HfTiNi3CuGa2 (P3m1), 1 + 1 superlattice | DFT-PBEsol | cell volume per atom 13.7 Å3/atom
IrTeF (P3m1) | r2SCAN+D3(BJ) | cell volume per atom 18.5 Å3/atom
Mn2CoIrPt4 (P4/mmm), 1 + 1 superlattice | PET-OMat-S (machine-learned potential) | cell volume per atom 14.2 Å3/atom
HfTaSi (Pnma) | DFT-r2SCAN | cell volume per atom 17.5 Å3/atom
ZrTiNb4Cd2 (P-4m2), 1 + 1 superlattice | DFT-PBEsol | cell volume per atom 18.3 Å3/atom
ZrSnSi2O8 (P2/c), 2 + 2 superlattice | DFT-r2SCAN | cell volume per atom 9.8 Å3/atom
Rb4ZnCdPbSn (Cm) | PET-MAD-S 1.6 (machine-learned potential) | cell volume per atom 41.6 Å3/atom
Sc2TaNbN4 (R3m), 2 + 2 superlattice | DFT-HSE06 | cell volume per atom 10.8 Å3/atom
NaLiPbGeBr3Cl3 (R3), 1 + 1 superlattice | GAM | cell volume per atom 30.8 Å3/atom
ZrPdGa (P63/mmc) | DFT-HSE06 | cell volume per atom 17.0 Å3/atom
TiPdAu (Cmme), 2 + 2 superlattice | SevenNet-0 (machine-learned potential) | cell volume per atom 16.5 Å3/atom
YSiGe (P6/mmm), 1 + 1 superlattice | DFT (LDA) | cell volume per atom 19.3 Å3/atom
Ag2AuSn (P3m1) | PET-OMAD-S (machine-learned potential) | cell volume per atom 18.8 Å3/atom
Pb2SeS (P4/mmm), 1 + 1 superlattice | DFT-HSE06 | cell volume per atom 28.0 Å3/atom
AuIn (P63/mmc) | DFT-HSE06 | cell volume per atom 22.6 Å3/atom
Nb2Fe (I4/mmm) | DFT-r2SCAN | cell volume per atom 16.0 Å3/atom
Hf2Ta2InGa (P2/m), 1 + 1 superlattice | DFT-r2SCAN | cell volume per atom 19.3 Å3/atom
AgCdInS3 (Cm) | PET-OMat-S (machine-learned potential) | cell volume per atom 25.6 Å3/atom
ZrIr2Cu (P4/mmm) | PET-OMat-S (machine-learned potential) | cell volume per atom 15.3 Å3/atom
Sr2CuO3 (Immm) | DFT-r2SCAN | cell volume per atom 14.5 Å3/atom; vs experiment: volume = 14.54 Å³/atom (diffraction)
ζ-Nb4C3 | DFT-r2SCAN | cell volume per atom 12.5 Å3/atom
ErPdAsP (P4/nmm) | PBEsol+U (remark: doubtful: the run may have ended in a false, metastable or unconverged electronic or spin state) | cell volume per atom 18.6 Å3/atom
WB2 (R-3m) | SevenNet-l3i5 (machine-learned potential) | cell volume per atom 9.3 Å3/atom; vs experiment: WB2 (P6/mmm): volume = 8.03 Å³/atom (diffraction)
Gd2Ir3Rh3C2 (R-3m), 1 + 1 superlattice | PET-OMat-S (machine-learned potential) | cell volume per atom 14.8 Å3/atom
TaSeS (R3m), 2 + 2 superlattice | r2SCAN+D3(BJ) | cell volume per atom 20.9 Å3/atom
VIrNiSi3 (R3m) | MACE-MPA-0 (machine-learned potential) | cell volume per atom 14.7 Å3/atom
La4Pd4CuAg (Pmmm), 1 + 1 superlattice | PET-OMat-S (machine-learned potential) | cell volume per atom 24.3 Å3/atom
Hf4Au2AlIn (P4/mmm), 1 + 1 superlattice | DFT-r2SCAN | cell volume per atom 19.3 Å3/atom
Cu2AlInBr8 (C2), 2 + 2 superlattice | DFT-r2SCAN | cell volume per atom 30.7 Å3/atom
Fe2Pt2NiAuCu2 (P-4m2), 1 + 1 superlattice | EAM (force field) | cell volume per atom 12.6 Å3/atom
Sr2Y2Cu2SeSTe4 (Amm2) | DFT-PBEsol | cell volume per atom 25.9 Å3/atom
La2MgPb (Fm-3m) | AM05 | cell volume per atom 30.2 Å3/atom